Relaxed structures from a DFT study of Ag on Y's site in Y3Al5O12 (Ia-3d)

They can include metastable forms and reference structures, such as a clean host or a free molecule. Learned potentials proposed many of the starting structures, and made any amorphous part.

A periodic cell (AgAl20O48Y11, charge +2, atomic moments summing to 1.8 μB), relaxed in r2SCAN with forces of up to 0.24 eV/Å left:
80
Lattice="6.0052 6.0052 -6.0052 6.0052 6.0052 6.0052 6.0052 -6.0052 -6.0052" pbc="T T T"
O 11.745 0.649 -10.186
Al 10.561 0 -9.022
Al 9.03 2.982 -9.002
O 13.251 2.472 -8.593
O 9.426 1.191 -8.396
Al 11.979 3.01 -7.473
O 8.43 3.335 -7.223
O 7.793 -0.383 -6.604
O 6.618 -4.219 -6.375
O 11.415 1.765 -6.367
O 12.606 4.215 -6.353
Al 9.016 -1.513 -6.005
Y 9.007 1.479 -6.009
Al 9.047 4.466 -6.02
Y 15.014 4.504 -5.988
Al 12.008 5.995 -5.989
O 6.601 1.771 -5.65
O 7.773 5.59 -5.522
O 10.254 -0.386 -5.436
O 13.799 6.363 -5.388
O 8.431 -2.655 -4.779
O 14.434 2.649 -4.776
O 9.625 3.367 -4.773
Y 6.032 -2.972 -4.519
Al 5.982 2.981 -4.527
Y 12.034 3.008 -4.485
O 6.386 -0.617 -4.216
O 12.399 0.596 -4.2
O 11.614 5.388 -4.197
O 8.656 1.193 -3.613
O 15.434 4.796 -3.604
O 9.224 7.114 -3.604
O 4.805 2.383 -3.364
O 7.254 3.478 -3.4
O 13.246 8.39 -3.374
Al 9.011 -2.976 -2.981
Y 4.514 -0.008 -2.997
Al 7.506 -0.008 -2.997
Y 10.511 -0.003 -2.99
Al 3.028 3.008 -2.997
Al 9.017 2.973 -3.003
Al 10.482 5.976 -2.987
Y 13.524 5.998 -2.994
Ag 7.517 6.098 -2.9
O 4.807 -2.402 -2.637
O 10.794 2.423 -2.624
O 13.246 3.61 -2.627
O 8.652 -1.212 -2.384
O 2.647 1.217 -2.39
O 9.286 4.82 -2.339
O 5.81 5.387 -1.875
O 6.387 0.6 -1.776
O 11.616 6.604 -1.796
Y 6.038 2.943 -1.49
Al 12.026 3.009 -1.497
Y 12.034 8.982 -1.513
O 8.419 2.621 -1.208
O 3.649 3.389 -1.221
O 9.62 8.628 -1.223
O 4.223 -0.378 -0.609
O 10.246 0.366 -0.57
O 7.779 6.41 -0.504
O 11.391 4.222 -0.383
Y 2.988 1.493 -0.046
Al 9.012 1.49 0.015
Y 9.002 4.482 0.049
Al 6.018 6.005 0.039
Al 12.01 5.997 -0.002
Al 9.054 7.529 0.028
O 5.377 1.763 0.399
O 6.607 4.209 0.365
O 11.411 10.226 0.371
O 10.225 6.361 0.62
O 9.645 2.605 1.229
Al 6.017 2.983 1.504
O 8.652 4.774 2.403
O 4.78 3.554 2.634
Al 7.538 5.997 3.01
O 6.39 5.389 4.21
Al 6.016 5.997 5.993

A periodic cell (AgAl20O48Y11), relaxed in r2SCAN:
80
Lattice="6.0052 6.0052 -6.0052 6.0052 6.0052 6.0052 6.0052 -6.0052 -6.0052" pbc="T T T"
O 11.783 0.634 -10.168
Al 10.576 0 -9.013
Al 9.022 2.992 -9.009
O 13.226 2.59 -8.626
O 9.421 1.194 -8.413
Al 11.995 3.042 -7.494
O 8.415 3.333 -7.241
O 7.792 -0.376 -6.624
O 6.592 -4.202 -6.384
O 11.41 1.791 -6.388
O 12.606 4.234 -6.342
Al 9.02 -1.508 -6.032
Y 9.016 1.495 -6.014
Al 9.025 4.485 -6.046
Y 15.021 4.509 -6.003
Al 12 6.002 -5.999
O 6.601 1.769 -5.676
O 7.797 5.62 -5.595
O 10.257 -0.38 -5.468
O 13.796 6.379 -5.391
O 8.424 -2.63 -4.808
O 14.421 2.67 -4.775
O 9.611 3.378 -4.797
Y 6.045 -2.971 -4.489
Al 5.991 2.964 -4.525
Y 12.006 3.008 -4.503
O 6.391 -0.603 -4.224
O 12.347 0.632 -4.184
O 11.602 5.407 -4.2
O 8.674 1.178 -3.639
O 15.427 4.81 -3.604
O 9.23 7.154 -3.634
O 4.774 2.379 -3.381
O 7.219 3.415 -3.389
O 13.229 8.391 -3.381
Al 8.966 -2.979 -2.982
Y 4.506 0 -3.004
Al 7.517 0 -3.006
Y 10.514 0 -3.005
Al 3.016 3.012 -3.007
Al 8.965 2.979 -3.027
Ag 7.508 6.014 -2.991
Al 10.447 6.002 -3.005
Y 13.515 6.005 -3.005
O 4.774 -2.379 -2.632
O 10.763 2.461 -2.627
O 13.228 3.62 -2.632
O 8.675 -1.179 -2.375
O 2.621 1.217 -2.404
O 9.24 4.845 -2.372
O 5.784 5.374 -1.853
O 6.39 0.601 -1.788
O 11.601 6.602 -1.811
Y 6.046 2.966 -1.523
Al 12.001 3.026 -1.5
Y 12.005 9 -1.51
O 8.423 2.626 -1.201
O 3.636 3.384 -1.242
O 9.61 8.629 -1.214
O 4.236 -0.377 -0.627
O 10.258 0.377 -0.544
O 11.382 4.24 -0.384
O 7.796 6.39 -0.415
Al 0.046 -0.023 -0.023
Y 2.963 1.482 -0.04
Al 9.021 1.503 0.021
Y 8.971 4.521 0.031
Al 6.049 6.028 0.02
Al 12.001 6.007 -0.013
Al 9.026 7.524 0.037
O 5.374 1.762 0.378
O 6.591 4.201 0.371
O 11.41 10.217 0.373
O 10.241 6.378 0.621
O 9.639 2.621 1.235
Al 5.995 2.977 1.492
O 8.625 4.787 2.398
O 4.757 3.541 2.62
Al 7.498 6.005 3.001
O 6.341 5.371 4.179

A periodic cell (AgAl20O48Y11), relaxed in r2SCAN with forces of up to 0.19 eV/Å left:
80
Lattice="6.0052 6.0052 -6.0052 6.0052 6.0052 6.0052 6.0052 -6.0052 -6.0052" pbc="T T T"
O 11.761 0.642 -10.181
Al 10.569 0.005 -9.023
Al 9.02 2.996 -9.009
O 13.227 2.578 -8.624
O 9.417 1.196 -8.411
Al 11.996 3.042 -7.494
O 8.417 3.334 -7.239
O 7.793 -0.376 -6.624
O 6.596 -4.202 -6.391
O 11.412 1.789 -6.389
O 12.605 4.234 -6.341
Al 9.02 -1.508 -6.03
Y 9.01 1.493 -6.012
Al 9.019 4.491 -6.043
Y 15.019 4.509 -6.002
Al 11.999 6.003 -6.001
O 6.6 1.769 -5.675
O 7.791 5.621 -5.585
O 10.258 -0.379 -5.473
O 13.797 6.376 -5.39
O 8.426 -2.634 -4.808
O 14.423 2.667 -4.777
O 9.611 3.379 -4.8
Y 6.042 -2.979 -4.496
Al 5.997 2.966 -4.521
Y 12.007 3.01 -4.503
O 6.391 -0.606 -4.22
O 12.346 0.632 -4.184
O 11.603 5.406 -4.202
O 8.677 1.178 -3.639
O 15.424 4.807 -3.604
O 9.226 7.145 -3.621
O 4.777 2.379 -3.382
O 7.222 3.427 -3.388
O 13.228 8.392 -3.379
Al 8.964 -2.974 -2.981
Y 4.509 -0.002 -3.007
Al 7.518 0.001 -3.007
Y 10.51 0.003 -3.001
Al 3.017 3.008 -3.008
Al 8.964 2.981 -3.027
Al 10.453 5.991 -2.999
Y 13.514 6.004 -3.004
Ag 7.51 6.063 -2.958
O 4.777 -2.382 -2.634
O 10.765 2.458 -2.632
O 13.229 3.619 -2.636
O 8.674 -1.179 -2.374
O 2.623 1.213 -2.403
O 9.257 4.834 -2.362
O 5.793 5.388 -1.866
O 6.389 0.603 -1.79
O 11.605 6.603 -1.809
Y 6.05 2.968 -1.529
Al 12.001 3.024 -1.504
Y 12.01 9.001 -1.505
O 8.42 2.622 -1.201
O 3.634 3.38 -1.24
O 9.608 8.626 -1.214
O 4.235 -0.378 -0.627
O 10.253 0.374 -0.548
O 11.388 4.236 -0.381
O 7.792 6.391 -0.429
Al 0.044 -0.022 -0.023
Y 2.96 1.472 -0.035
Al 9.019 1.502 0.02
Y 8.977 4.519 0.023
Al 6.05 6.027 0.025
Al 12.002 6.004 -0.009
Al 9.025 7.518 0.036
O 5.376 1.765 0.377
O 6.592 4.202 0.367
O 11.408 10.217 0.375
O 10.241 6.376 0.619
O 9.632 2.625 1.232
Al 5.997 2.98 1.492
O 8.627 4.79 2.396
O 4.757 3.536 2.623
Al 7.497 6.003 3.001
O 6.338 5.371 4.177

A periodic cell (AgAl40O96Y23, charge -2), relaxed in r2SCAN:
160
Lattice="0 0 -12.0104 0 12.0104 0 12.0104 0 0" pbc="T T T"
Al 0.004 0 -12
Al 6.009 0.002 -12.006
Y 9.01 4.499 -12.006
Al -0.001 5.997 -12.008
Y 3.001 7.501 -12
Al 9.002 7.508 -12.009
Y 9.019 10.509 -11.998
Y 2.986 1.472 -11.947
O 5.434 1.794 -11.659
O 0.594 7.782 -11.671
O 6.61 4.22 -11.641
O 11.389 10.207 -11.643
O 1.773 11.625 -11.576
O 7.802 0.365 -11.406
O 4.224 5.632 -11.428
O 10.215 6.375 -11.406
O 9.58 2.652 -10.802
O 2.395 3.392 -10.803
O 8.394 8.636 -10.796
O 3.625 9.375 -10.811
Y 0.018 2.939 -10.479
Al 5.998 3.004 -10.507
Y 5.994 9.02 -10.509
Al 12.005 8.985 -10.517
O 11.521 0.659 -10.308
O 0.373 5.422 -10.224
O 6.384 6.604 -10.231
O 5.638 11.41 -10.223
O 3.492 1.3 -9.666
O 8.635 4.793 -9.614
O 2.67 7.191 -9.637
O 9.376 10.795 -9.609
O 7.211 2.398 -9.373
O 4.807 3.648 -9.372
O 10.771 8.399 -9.387
O 1.231 9.442 -9.393
Ag 1.501 -0.001 -9.007
Al 4.458 -0.001 -9.007
Y 7.507 -0.001 -9.008
Al 10.555 0 -9.008
Al 3 2.992 -9.008
Al 9.005 2.998 -9.01
Al 1.515 6.005 -9.008
Y 4.514 6.005 -9.007
Al 7.506 6.005 -9.008
Y 10.521 6.005 -9.007
Al 3 9.018 -9.007
Al 9.005 9.012 -9.006
O 1.23 2.568 -8.623
O 10.771 3.613 -8.628
O 4.807 8.362 -8.644
O 7.211 9.612 -8.643
O 9.375 1.216 -8.407
O 2.67 4.819 -8.379
O 8.635 7.217 -8.401
O 3.492 10.71 -8.349
O 5.638 0.6 -7.792
O 6.383 5.407 -7.784
O 0.373 6.589 -7.791
O 11.521 11.352 -7.708
Y 5.994 2.99 -7.507
Al 12.005 3.026 -7.499
Al 5.998 9.006 -7.509
Y 0.018 9.071 -7.536
O 3.625 2.635 -7.205
O 8.394 3.374 -7.22
O 2.395 8.618 -7.212
O 9.58 9.359 -7.214
O 10.215 5.636 -6.608
O 4.224 6.379 -6.587
O 7.803 11.645 -6.61
O 1.773 0.385 -6.439
O 11.389 1.803 -6.372
O 6.61 7.791 -6.374
O 5.434 10.217 -6.356
O 0.594 4.229 -6.345
Y 2.986 10.539 -6.068
Al 0.004 0 -6.016
Al 3.009 1.509 -5.982
Y 9.019 1.501 -6.017
Y 3.001 4.509 -6.016
Al 9.002 4.502 -6.007
Al -0.001 6.014 -6.008
Al 6.007 6.005 -6.004
Al 3.005 7.513 -5.993
Y 9.009 7.511 -6.009
Al 9.016 10.512 -6.004
Al 6.009 12.009 -6.01
O 6.62 1.788 -5.634
O 5.407 4.217 -5.633
O 11.4 7.791 -5.647
O 0.609 10.215 -5.616
O 4.243 0.38 -5.395
O 7.792 5.635 -5.396
O 1.789 6.378 -5.389
O 10.207 11.646 -5.359
O 2.409 2.663 -4.779
O 9.606 3.375 -4.79
O 3.614 8.65 -4.788
O 8.403 9.377 -4.788
Y 0.002 2.992 -4.498
Al 6.012 3.001 -4.506
Y 6.004 9.012 -4.508
Al 12.008 8.996 -4.51
O 0.334 0.629 -4.188
O 11.638 5.409 -4.215
O 5.642 6.609 -4.214
O 6.379 11.404 -4.214
O 8.63 1.223 -3.6
O 3.376 4.793 -3.598
O 9.372 7.217 -3.606
O 2.63 10.794 -3.586
O 4.799 2.399 -3.372
O 7.221 3.612 -3.373
O 1.214 8.391 -3.376
O 10.789 9.591 -3.376
Al 1.488 0 -3.002
Y 4.493 0 -3.002
Al 7.507 0 -3.002
Y 10.499 0 -3.002
Al 3.004 3 -2.994
Al 9.007 3.003 -3.002
Y 1.502 6.005 -3.003
Al 4.508 6.005 -3.003
Y 7.507 6.005 -3.003
Al 10.506 6.005 -3.002
Al 3.004 9.01 -3.011
Al 9.007 9.007 -3.003
O 10.789 2.42 -2.629
O 1.214 3.619 -2.63
O 7.222 8.398 -2.633
O 4.799 9.612 -2.633
O 2.63 1.216 -2.419
O 9.372 4.793 -2.399
O 3.376 7.217 -2.408
O 8.63 10.787 -2.404
O 6.379 0.607 -1.791
O 5.642 5.401 -1.791
O 11.638 6.6 -1.79
O 0.334 11.381 -1.817
Y 6.004 2.998 -1.497
Al 12.009 3.015 -1.495
Y 0.002 9.018 -1.507
Al 6.012 9.01 -1.499
O 8.404 2.633 -1.217
O 3.614 3.36 -1.217
O 9.607 8.635 -1.215
O 2.409 9.347 -1.226
O 10.207 0.364 -0.645
O 1.79 5.632 -0.616
O 7.792 6.375 -0.61
O 4.243 11.631 -0.609
O 0.609 1.796 -0.39
O 11.4 4.219 -0.357
O 5.407 7.793 -0.372
O 6.619 10.223 -0.371
Al 9.016 1.499 -0.001
Al 3.006 4.497 -0.012
Al 6.007 6.005 -0.001
Al 3.009 10.501 -0.023

A periodic cell (AgAl40O96Y23), relaxed in r2SCAN with forces of up to 0.11 eV/Å left:
160
Lattice="0 0 -12.0104 0 12.0104 0 12.0104 0 0" pbc="T T T"
Al 9 1.5 -12.002
Al 3.01 4.487 -12.004
Y 9.008 4.503 -12.005
Al 6.004 6 -12.007
Al 5.992 12.003 -12.007
O 0.597 7.78 -11.667
O 5.37 1.768 -11.613
O 6.603 4.205 -11.628
O 11.395 10.215 -11.642
O 1.778 11.624 -11.56
O 7.783 0.365 -11.394
O 4.225 5.621 -11.399
O 10.22 6.375 -11.405
O 9.61 2.628 -10.788
O 2.412 3.351 -10.783
O 8.405 8.645 -10.797
O 3.618 9.377 -10.803
Y 0.019 3.006 -10.504
Al 6.004 2.983 -10.501
Y 5.999 9.004 -10.513
Al 12.006 8.988 -10.523
O 11.68 0.661 -10.244
O 0.377 5.407 -10.221
O 6.374 6.615 -10.219
O 5.601 11.408 -10.208
O 3.203 1.12 -9.568
O 8.635 4.795 -9.615
O 2.668 7.196 -9.627
O 9.411 10.81 -9.61
O 7.225 2.39 -9.365
O 4.764 3.533 -9.37
O 10.781 8.393 -9.387
O 1.224 9.457 -9.394
Al 10.559 0.024 -9.052
Al 2.965 3.039 -8.973
Al 9.01 3.007 -9.006
Al 1.511 6.014 -9.011
Y 4.512 6.017 -9.002
Al 7.507 6.008 -9.004
Y 10.509 6.013 -9.014
Al 2.974 9.002 -9.024
Al 9.021 9.011 -9.014
Al 4.454 11.966 -8.983
Y 7.506 12.009 -9.009
Ag 1.502 0.162 -8.846
O 1.212 2.544 -8.606
O 10.777 3.623 -8.637
O 4.788 8.424 -8.637
O 7.229 9.624 -8.642
O 9.408 1.206 -8.402
O 2.656 4.816 -8.386
O 8.634 7.226 -8.394
O 3.332 10.775 -8.346
O 11.809 11.45 -7.888
O 5.604 0.606 -7.802
O 6.372 5.392 -7.795
O 0.375 6.608 -7.795
Y 6 3.005 -7.497
Al 11.983 3.046 -7.486
Y 0.057 8.987 -7.543
Al 6.012 9.016 -7.508
O 3.603 2.634 -7.207
O 8.405 3.37 -7.217
O 2.403 8.623 -7.207
O 9.643 9.406 -7.24
O 10.222 5.641 -6.611
O 4.227 6.379 -6.599
O 7.788 11.654 -6.618
O 1.791 0.401 -6.462
O 11.409 1.801 -6.374
O 0.595 4.24 -6.35
O 6.612 7.797 -6.377
O 5.401 10.23 -6.38
Al 0.037 0.035 -5.969
Al 6.002 0.002 -6.001
Al 3.03 1.522 -5.961
Y 9.013 1.511 -6.003
Y 3.002 4.515 -5.991
Al 9.006 4.512 -6.005
Al 0.001 6.016 -5.998
Al 6.008 6.008 -6.001
Al 3.014 7.509 -5.991
Y 9.018 7.517 -6.014
Y 2.983 10.514 -6.001
Al 9.009 10.517 -6.025
O 0.59 10.235 -5.657
O 6.607 1.79 -5.638
O 5.403 4.218 -5.628
O 11.406 7.793 -5.648
O 10.249 11.649 -5.474
O 4.236 0.371 -5.385
O 7.794 5.645 -5.402
O 1.795 6.379 -5.389
O 2.407 2.658 -4.768
O 9.61 3.38 -4.789
O 3.616 8.647 -4.783
O 8.409 9.39 -4.803
Y 0 3.016 -4.493
Al 6.007 3.003 -4.496
Y 6.004 9.013 -4.505
Al 12.002 9.014 -4.521
O 0.346 0.622 -4.191
O 11.637 5.408 -4.214
O 5.639 6.612 -4.212
O 6.378 11.403 -4.213
O 8.64 1.213 -3.616
O 3.375 4.793 -3.599
O 9.374 7.225 -3.614
O 2.625 10.797 -3.601
O 4.79 2.397 -3.367
O 7.219 3.606 -3.363
O 1.209 8.409 -3.39
O 10.788 9.619 -3.387
Al 7.506 0.004 -2.999
Y 10.501 0.005 -2.99
Al 3.001 3.01 -2.992
Al 9.004 3.007 -3
Y 1.501 6.011 -2.998
Al 4.507 6.005 -2.996
Y 7.506 6.009 -2.999
Al 10.506 6.011 -3.003
Al 3.001 9.005 -3.003
Al 9.009 9.011 -3.008
Al 1.491 12.008 -2.994
Y 4.504 12.004 -2.995
O 10.785 2.409 -2.629
O 1.207 3.618 -2.628
O 7.223 8.409 -2.637
O 4.792 9.613 -2.633
O 2.627 1.213 -2.4
O 9.373 4.796 -2.396
O 3.372 7.217 -2.402
O 8.638 10.799 -2.393
O 6.378 0.613 -1.782
O 5.638 5.394 -1.783
O 11.64 6.606 -1.79
O 0.335 11.391 -1.812
Y 5.995 2.994 -1.491
Al 11.999 3.017 -1.499
Y 0.007 9.007 -1.511
Al 6.006 9.008 -1.501
O 8.4 2.63 -1.21
O 3.606 3.36 -1.214
O 9.611 8.636 -1.22
O 2.405 9.351 -1.228
O 10.225 0.371 -0.584
O 1.793 5.618 -0.599
O 7.789 6.371 -0.599
O 4.231 11.631 -0.615
O 0.599 1.8 -0.385
O 11.396 4.225 -0.361
O 5.401 7.787 -0.372
O 6.607 10.221 -0.362
Y 2.945 1.465 -0.021
Al 0.001 6.005 -0.003
Y 2.995 7.497 0
Al 9.006 7.507 0
Al 3.006 10.495 -0.02
Y 9.014 10.505 -0.003
Al 0.028 11.995 -0.006

A periodic cell (AgAl40O96Y23, charge +2, atomic moments summing to 1.8 μB), relaxed in r2SCAN:
160
Lattice="0 0 -12.0104 0 12.0104 0 12.0104 0 0" pbc="T T T"
Al 8.994 1.501 -11.993
Al 3.011 4.501 -12.006
Al 5.994 12.006 -12.009
O 0.599 7.784 -11.658
O 5.369 1.77 -11.618
O 6.607 4.21 -11.632
O 11.402 10.235 -11.636
O 1.759 11.596 -11.512
O 7.777 0.363 -11.394
O 4.221 5.63 -11.384
O 10.224 6.373 -11.405
O 9.641 2.61 -10.779
O 2.409 3.359 -10.789
O 8.414 8.643 -10.796
O 3.607 9.383 -10.782
Al 6.017 2.984 -10.509
Y 0.025 3.05 -10.51
Y 6.016 9.001 -10.515
Al 11.98 8.987 -10.542
O 0.373 5.4 -10.226
O 6.371 6.62 -10.213
O 5.597 11.4 -10.209
O 11.776 0.644 -10.144
O 3.233 1.133 -9.652
O 8.643 4.787 -9.614
O 2.632 7.215 -9.611
O 9.413 10.809 -9.618
O 7.233 2.386 -9.372
O 4.773 3.541 -9.379
O 10.802 8.396 -9.377
O 1.24 9.509 -9.422
Ag 1.5 0.002 -9.004
Al 4.466 -0.001 -9.007
Y 7.506 0 -9.009
Al 10.544 0 -9.009
Al 2.998 3.029 -8.995
Al 9.017 3.001 -9.004
Al 1.492 6.006 -9.008
Y 4.521 6.005 -9.008
Al 7.514 6.006 -9.008
Y 10.506 6.006 -9.008
Al 2.997 8.982 -9.02
Al 9.017 9.01 -9.011
O 1.241 2.5 -8.594
O 10.802 3.614 -8.639
O 4.773 8.468 -8.636
O 7.233 9.624 -8.644
O 9.414 1.202 -8.398
O 2.631 4.795 -8.405
O 8.643 7.224 -8.4
O 3.235 10.874 -8.362
O 11.777 11.367 -7.874
O 5.598 0.609 -7.807
O 6.37 5.391 -7.804
O 0.373 6.612 -7.79
Y 6.017 3.009 -7.5
Al 11.979 3.024 -7.474
Y 0.026 8.96 -7.507
Al 6.017 9.025 -7.507
O 3.608 2.628 -7.233
O 8.414 3.366 -7.219
O 2.408 8.651 -7.226
O 9.643 9.401 -7.237
O 10.225 5.638 -6.61
O 4.221 6.38 -6.631
O 7.778 11.646 -6.622
O 1.76 0.413 -6.508
O 11.403 1.775 -6.38
O 0.599 4.227 -6.357
O 6.607 7.8 -6.384
O 5.369 10.239 -6.398
Al 0.003 0.013 -5.98
Al 5.994 0.003 -6.007
Al 3.031 1.534 -5.985
Y 8.995 1.507 -5.999
Y 3.006 4.517 -5.989
Al 9.011 4.507 -6.001
Al 6.005 6.008 -6.004
Al 12.007 6.007 -5.995
Al 3.011 7.509 -6.009
Y 9.007 7.509 -6.005
Y 2.975 10.507 -5.957
Al 8.995 10.51 -6.023
O 6.596 1.788 -5.641
O 5.395 4.22 -5.637
O 11.406 7.795 -5.64
O 0.592 10.229 -5.649
O 10.239 11.639 -5.465
O 4.209 0.369 -5.393
O 7.79 5.639 -5.408
O 1.792 6.381 -5.406
O 2.401 2.65 -4.781
O 9.617 3.37 -4.788
O 3.606 8.642 -4.792
O 8.404 9.387 -4.798
Al 6 3.006 -4.5
Y 12.004 3.02 -4.49
Y 6.004 9.008 -4.506
Al 11.999 9.012 -4.507
O 0.369 0.604 -4.213
O 11.642 5.401 -4.215
O 5.634 6.613 -4.22
O 6.368 11.403 -4.222
O 8.64 1.204 -3.618
O 3.369 4.793 -3.607
O 9.376 7.223 -3.611
O 2.627 10.793 -3.608
O 4.785 2.398 -3.37
O 7.22 3.6 -3.369
O 1.208 8.408 -3.379
O 10.79 9.633 -3.378
Al 1.508 0 -3.003
Y 4.505 0 -3.002
Al 7.497 0 -3.003
Y 10.49 0.001 -3.002
Al 3.003 3.012 -3.001
Al 9.005 3.004 -3
Y 1.5 6.005 -3.003
Al 4.506 6.005 -3.003
Y 7.505 6.004 -3.003
Al 10.505 6.005 -3.003
Al 3.003 8.998 -3.005
Al 9.005 9.007 -3.006
O 10.79 2.377 -2.627
O 1.208 3.602 -2.627
O 7.22 8.41 -2.637
O 4.786 9.613 -2.635
O 2.627 1.217 -2.397
O 9.377 4.787 -2.395
O 3.368 7.217 -2.399
O 8.641 10.806 -2.388
O 6.368 0.606 -1.784
O 5.634 5.396 -1.785
O 11.642 6.61 -1.791
O 0.368 11.408 -1.793
Y 6.003 3.002 -1.499
Al 11.999 2.999 -1.499
Al 6 9.003 -1.504
Y 12.005 8.991 -1.515
O 8.404 2.624 -1.208
O 3.605 3.369 -1.213
O 9.615 8.64 -1.218
O 2.402 9.359 -1.224
O 1.792 5.629 -0.599
O 7.79 6.371 -0.598
O 4.209 11.642 -0.611
O 10.237 0.371 -0.54
O 0.591 1.782 -0.357
O 11.405 4.216 -0.366
O 5.393 7.79 -0.368
O 6.597 10.221 -0.363
Y 2.974 1.502 -0.048
Y 9.007 4.501 0
Al 6.005 6.002 -0.001
Al 12.007 6.004 -0.01
Y 3.006 7.492 -0.017
Al 9.01 7.503 -0.004
Al 3.031 10.476 -0.021
Y 8.994 10.502 -0.006
Al 0.002 11.998 -0.025

A periodic cell (AgAl40O96Y23, charge -1, atomic moments summing to 0.9 μB), relaxed in r2SCAN with forces of up to 0.10 eV/Å left:
160
Lattice="0 0 -12.0104 0 12.0104 0 12.0104 0 0" pbc="T T T"
Y 2.963 1.468 -11.995
Y 9.011 4.499 -12.007
Y 3.002 7.497 -12.004
Y 9.018 10.507 -12.007
Al 0.019 12.002 -12.005
Al 5.998 12.007 -12.006
O 0.596 7.781 -11.67
O 5.397 1.781 -11.633
O 6.608 4.211 -11.637
O 11.392 10.21 -11.643
O 1.778 11.623 -11.566
O 7.791 0.364 -11.402
O 4.226 5.625 -11.414
O 10.217 6.374 -11.406
O 9.597 2.636 -10.797
O 2.403 3.373 -10.798
O 8.4 8.64 -10.797
O 3.621 9.375 -10.808
Y 0.018 2.973 -10.494
Al 6.003 2.994 -10.506
Y 5.996 9.011 -10.511
Al 12.005 8.985 -10.52
O 11.621 0.655 -10.268
O 0.374 5.412 -10.224
O 6.378 6.608 -10.226
O 5.619 11.409 -10.215
O 3.328 1.202 -9.62
O 8.634 4.792 -9.616
O 2.667 7.193 -9.632
O 9.394 10.803 -9.61
O 7.22 2.394 -9.371
O 4.782 3.584 -9.373
O 10.777 8.393 -9.387
O 1.225 9.452 -9.394
Y 7.507 -0.001 -9.008
Al 10.561 0.009 -9.031
Al 2.978 3.011 -8.994
Al 9.009 3 -9.01
Al 1.512 6.007 -9.011
Y 4.511 6.01 -9.008
Al 7.507 6.006 -9.008
Y 10.514 6.007 -9.011
Al 2.984 9.013 -9.017
Al 9.015 9.012 -9.011
Al 4.452 11.987 -8.999
Ag 1.502 0.102 -8.905
O 1.218 2.559 -8.617
O 10.773 3.617 -8.634
O 4.795 8.395 -8.642
O 7.222 9.616 -8.644
O 9.395 1.207 -8.407
O 2.663 4.816 -8.385
O 8.635 7.221 -8.399
O 3.392 10.75 -8.353
O 5.618 0.601 -7.801
O 6.377 5.396 -7.793
O 0.374 6.597 -7.794
O 11.685 11.398 -7.806
Y 5.997 2.992 -7.505
Al 11.993 3.035 -7.494
Y 0.04 9.024 -7.539
Al 6.005 9.009 -7.511
O 3.615 2.633 -7.207
O 8.399 3.369 -7.221
O 2.399 8.619 -7.21
O 9.616 9.385 -7.227
O 10.219 5.635 -6.612
O 4.226 6.377 -6.596
O 7.794 11.647 -6.614
O 1.785 0.391 -6.449
O 11.399 1.8 -6.374
O 6.612 7.792 -6.379
O 5.416 10.221 -6.372
O 0.595 4.232 -6.348
Al 0.024 0.014 -5.997
Al 3.02 1.514 -5.973
Y 9.016 1.503 -6.016
Y 3.002 4.511 -6.006
Al 9.004 4.504 -6.009
Al -0.001 6.011 -6.003
Al 6.008 6.004 -6.005
Al 3.011 7.509 -5.994
Y 9.015 7.512 -6.014
Y 2.985 10.525 -6.035
Al 9.01 10.512 -6.014
Al 6.004 12.009 -6.008
O 6.614 1.786 -5.639
O 5.406 4.215 -5.635
O 11.404 7.789 -5.647
O 0.6 10.22 -5.635
O 4.24 0.374 -5.39
O 7.793 5.637 -5.403
O 1.792 6.377 -5.392
O 10.231 11.645 -5.424
O 2.408 2.66 -4.776
O 9.607 3.373 -4.793
O 3.614 8.647 -4.787
O 8.405 9.381 -4.796
Y 0.001 3.002 -4.497
Al 6.01 2.999 -4.504
Y 6.003 9.011 -4.509
Al 12.005 9.002 -4.515
O 0.34 0.623 -4.192
O 11.638 5.406 -4.215
O 5.64 6.609 -4.216
O 6.379 11.402 -4.215
O 8.636 1.215 -3.612
O 3.376 4.793 -3.602
O 9.373 7.219 -3.612
O 2.629 10.794 -3.596
O 4.795 2.396 -3.372
O 7.22 3.605 -3.371
O 1.211 8.398 -3.382
O 10.787 9.604 -3.383
Al 7.506 0 -3.002
Y 10.503 -0.001 -2.998
Al 3.003 3.005 -2.996
Al 9.006 3.003 -3.004
Y 1.501 6.004 -3.004
Al 4.508 6.004 -3.002
Y 7.507 6.004 -3.004
Al 10.506 6.006 -3.004
Al 3.003 9.006 -3.008
Al 9.007 9.007 -3.006
Al 1.49 12.008 -3.001
Y 4.499 12.007 -3
O 10.787 2.412 -2.631
O 1.211 3.616 -2.631
O 7.221 8.402 -2.636
O 4.796 9.612 -2.634
O 2.628 1.214 -2.41
O 9.373 4.792 -2.399
O 3.373 7.216 -2.405
O 8.635 10.792 -2.399
O 6.379 0.609 -1.787
O 5.64 5.396 -1.789
O 11.64 6.603 -1.792
O 0.336 11.386 -1.814
Y 5.998 2.994 -1.496
Al 12.003 3.014 -1.499
Y 0 9.015 -1.511
Al 6.009 9.008 -1.501
O 8.401 2.629 -1.216
O 3.61 3.361 -1.219
O 9.608 8.635 -1.218
O 2.407 9.348 -1.227
O 10.219 0.366 -0.613
O 1.791 5.625 -0.61
O 7.792 6.371 -0.605
O 4.236 11.631 -0.615
O 0.605 1.798 -0.389
O 11.399 4.221 -0.361
O 5.406 7.789 -0.373
O 6.614 10.221 -0.367
Al 9.008 1.496 0.001
Al 3.008 4.493 -0.005
Al -0.001 6 -0.002
Al 6.006 6.002 -0.001
Al 9.004 7.507 0
Al 3.008 10.498 -0.022
